Simulation summary

formula & space group & system & observed & theory & remark & result \\
\hline
potassium lanthanum hafnium oxide (KLaHf2O6) & P4/mmm & - & - & DFT-PBEsol & doubtful & orientationally averaged effective hole mass (harmonic average) 1.534 m0 \\
cobalt nitride (Co4N) & Pm-3m & at p = 12 GPa & - & WC & - & net magnetization 1.2 μB per atom \\
AlB2-type CrB2 & P6/mmm & - & volume = 7.82 Å³/atom (diffraction) & PET-OMat-S (machine-learned potential) & - & V/N 8 Å³ per atom \\
intermetallic RhPdBi & P4/nmm & - & - & hybrid DFT (HSE06) & - & lowest zone-centre optic mode frequency (negative when imaginary) 53.64 1/cm \\